DFT results

LDA gives monoclinic ZrTiTa2Ir4Si4 (space group Pm, no. 6) a density of states within about 0.4 eV of the Fermi energy of 0.514 states/eV per atom.
PBE gives orthorhombic TiWSn4 (space group Fdd2, no. 43) (+4.5% equibiaxial strain in (001)) a density of states within about 0.4 eV of the Fermi energy of 0.619 states/eV per atom, an E_strained − E_unstrained of 46.97 meV/atom and a ⟨σ_∥⟩ (tension positive) of 6.826 GPa.
rSCAN predicts that trigonal Ta4HfNbC2N4 (space group P3m1, no. 156) has a density of states within about 0.4 eV of the Fermi energy of 0.443 states/eV per atom.
r²SCAN gives Pt4Ni4GeSi7 (space group Pm) a density of states within about 0.4 eV of the Fermi energy of 0.304 states/eV per atom.
WC predicts that trigonal NbWCN (space group P3m1, no. 156) (-1.2% equibiaxial strain in (0001)) has a density of states within about 0.4 eV of the Fermi energy of 0.393 states/eV per atom.
LDA gives tetragonal ReGa3 (space group P4_2/mnm, no. 136) a density of states within about 0.4 eV of the Fermi energy of 0.500 states/eV per atom.
PBE predicts that tetragonal Mn2PdZn (space group P4/mmm, no. 123) (ε_biax = +1% in the (001) plane, all other strains zero) has a density of states within about 0.4 eV of the Fermi energy of 0.798 states/eV per atom, a highest spin moment of any atom of 3.706 Bohr magnetons, an E_strained − E_unstrained of 1.716 meV/atom and a ⟨σ_∥⟩ (tension positive) of 1.946 GPa.
TPSS predicts that orthorhombic WVO4 (space group Cmmm, no. 65) (spin polarization neglected) has a density of states within about 0.4 eV of the Fermi energy of 0.609 states/eV per atom.
revTPSS predicts that monoclinic TaMo3Se5Te3 (space group Pm, no. 6) (remark: doubtful: the average over energy may be far from the value at the Fermi level itself, and can even change the other way) has a density of states within about 0.4 eV of the Fermi energy of 0.312 states/eV per atom.
PBEsol gives monoclinic V6CN5 (space group P2/m, no. 10) a density of states within about 0.4 eV of the Fermi energy of 0.757 states/eV per atom.
PBEsol gives monoclinic Zr4GeBi7 (space group Pm, no. 6) a density of states within about 0.4 eV of the Fermi energy of 0.385 states/eV per atom.
PBE gives hexagonal FeGe (space group P6/mmm) (spins ferromagnetic) a density of states within about 0.4 eV of the Fermi energy of 0.833 states/eV per atom, a spin polarization near the Fermi level of -47.05 % and a highest spin moment of any atom of 1.445 Bohr magnetons. In experiments on FeGe (P6/mmm), the ordered moment is 1.7 μB (for Fe, roughly).
PBE gives CaNi2Se4 (space group Fd-3m) (on the lattice of CaMn2Se4) a density of states within about 0.4 eV of the Fermi energy of 0.729 states/eV per atom, a spin polarization near the Fermi level of 39.05 % and a highest spin moment of any atom of 0.634 Bohr magnetons.
LDA (VWN) predicts that hexagonal ordered Ta0.5Nb0.5N (space group P-62m, no. 189) has a density of states within about 0.4 eV of the Fermi energy of 0.096 states/eV per atom.
optB88-vdW gives monoclinic AgCu5Sn2 (space group Pm, no. 6) (+2% equibiaxial strain in (100)) a density of states within about 0.4 eV of the Fermi energy of 0.258 states/eV per atom.
PBEsol gives trigonal ordered W0.5Mo0.5Al5 (space group P312, no. 149) (+2% equibiaxial strain in (10-10)) a density of states within about 0.4 eV of the Fermi energy of 0.206 states/eV per atom.
LDA gives tetragonal MnRu2Al (space group I4/mmm, no. 139) (-1% equibiaxial strain in (001)) a density of states within about 0.4 eV of the Fermi energy of 0.494 states/eV per atom and a highest spin moment of any atom of 2.337 Bohr magnetons.
r²SCAN gives Ni7Si4 (space group P-6m2) (-0.5% biaxial strain in the (0001) plane) a density of states within about 0.4 eV of the Fermi energy of 0.452 states/eV per atom.
optB88-vdW predicts that Ge2Sb4Se3Te5 (space group R3m) has a density of states within about 0.4 eV of the Fermi energy of 0.378 states/eV per atom.
PBEsol predicts that orthorhombic NbW3Si8 (space group Cmmm, no. 65) (uniaxial [010] strain of -1%) has a density of states within about 0.4 eV of the Fermi energy of 0.233 states/eV per atom, an E_strained − E_unstrained of 2.109 meV/atom and a uniaxial stress (tension positive) of -4.856 GPa.
r²SCAN gives orthorhombic NbMnC (space group Pnc2, no. 30) (uniaxial [001] strain of +2.4%) a density of states within about 0.4 eV of the Fermi energy of 0.460 states/eV per atom, a spin polarization near the Fermi level of 5.38 % and a highest spin moment of any atom of 2.486 Bohr magnetons.
PBEsol predicts that LiSr3IrO6 (space group R-3c) has a density of states within about 0.4 eV of the Fermi energy of 0.401 states/eV per atom, a spin polarization near the Fermi level of -47.42 % and a highest spin moment of any atom of 1.066 Bohr magnetons.
MS2 predicts that trigonal Ga6NP3Sb2 (space group P3m1, no. 156) (remark: doubtful) has a density of states within about 0.4 eV of the Fermi energy of 0.068 states/eV per atom.
PBE gives monoclinic TaMoN2 (space group C2/m, no. 12) (uniaxial [010] strain of -0.8%) a density of states within about 0.4 eV of the Fermi energy of 0.382 states/eV per atom, an E_strained − E_unstrained of 0.904 meV/atom and a uniaxial stress (tension positive) of -3.419 GPa.